Simulation summary

AuCu3-type YbIn₃; optB88-vdW; longitudinal wave velocity vl 3.03 km s⁻¹; S-wave velocity VS 1.71 km s⁻¹; ΘD 193 K
Al [Fm-3m]; PBE0; ΘD 460 K; vs measured: Debye temperature 385 K (calorimetric, Debye fit near T = 0.3 theta)
Ba₂TbNbO₆ [I4/m]; PBE+D3 (remark: of the electrons alone, at long wavelengths); real part of the refractive index 2.20; double refraction 0.0216
α-SnS; OFR2; unit-cell edge length a 11.113 Å; b-axis length 3.955 Å; c-axis lattice parameter 4.389 Å; vs measured: a = 4.329 Å (orthorhombic, a, setting, XRD, on the paper's own axes)
Zr₂Co [I4/mcm]; revTPSS; unit-cell edge length a 6.280 Å; c-axis lattice parameter 5.439 Å; vs measured: a = 6.364, c = 5.518 Å (diffraction)
CsInCl₃ [I4/m]; r2SCANh; formation energy from the elements -1.7 eV atom⁻¹
GdN [Fm-3m]; DFT (PBEsol); unit-cell edge length a 4.923 Å; vs measured: a = 4.986 Å (NaCl type)
AgAsSe₂ [R-3m], single point on the r2SCAN geometry; DD-r2SCANH with spin-orbit coupling; computed smallest direct gap 1.05 eV; vs measured: AgAsSe2 (rocksalt (B1), Fm-3m): band gap 0.9 eV
corundum-type Rh₂O₃; PBE0; unit-cell edge length a 5.105 Å; c-axis lattice parameter 13.843 Å; vs measured: a = 5.108, c = 13.87 Å (corundum, low-temperature modification)
β-MnS [F-43m]; r2SCAN+rVV10 (remark: with HSE06's ε∞); highest Γ phonon frequency (with NAC) 354 cm-1; νLO(Γ) 354 cm-1
ilmenite CoTiO₃, at the r2SCAN+rVV10 geometry; HSE06 hybrid DFT (remark: on the structure from r²SCAN+rVV10); ε_inf 5.27; vs measured: electronic permittivity 5.18 (ilmenite, single crystal, in the basal plane, 300 K, far-infrared reflectivity fit)
2H-SnS2 [P-3m1]; MACE-MPA-0 (a learned potential that was trained on PBE), at its own relaxed structure and not DFT's; formation energy from the elements -0.4 eV atom⁻¹; vs measured: formation enthalpy -153.6 kJ/mol (hexagonal, 298.15 K)
rock-salt KCl; HSEsol; computed smallest direct gap 6.45 eV; vs measured: band gap 8.4 eV (rocksalt)
Na₂Ti₆O₁₃ [C2/m]; DFT-LDA; atomic volume 12 Å3/atom; vs measured: volume 12.20 Å³/atom (diffraction)
YGa [Cmcm]; revPBE; atomic volume 25 Å3/atom; vs measured: volume 23.79 Å³/atom (diffraction)
NaH3Se2O6 [P21/c]; vdW-DF2; atomic volume 13 Å3/atom
spinel CdCr2Se4 [Fd-3m]; PBE0; ΘD 272 K; vs measured: Debye temperature 237 K (polycrystal, calorimetric, low-temperature heat capacity)
δ-AlO(OH) [Pmn2₁]; RPBE; computed smallest direct gap 5.41 eV
HgF [I4/mmm]; r2SCAN0; unit-cell edge length a 3.664 Å; c-axis lattice parameter 10.939 Å; vs measured: a = 3.66, c = 10.9 Å (calomel type (D3_1))
tetragonal BiOCl; HSE06 hybrid DFT; formation energy from the elements -1.2 eV atom⁻¹; vs measured: formation enthalpy -87.7 kcal/mol (298 K)
zircon-type LuVO₄ [I4₁/amd]; HSE06+D3; unit-cell edge length a 6.980 Å; c-axis lattice parameter 6.179 Å; vs measured: a = 7.025, c = 6.235 Å (powder)
Os [P6₃/mmc]; BEEF-vdW; B0 386 GPa; vs measured: bulk modulus 406 GPa (hcp, polycrystal, 298 K, isothermal, ultrasonic)
EuCd2P2 [P-3m1]; r2SCANh; atomic volume 23 Å3/atom
FeB-type LaSi; HSE06 hybrid DFT; magnetic moment per atom 0.0 Bohr magnetons per atom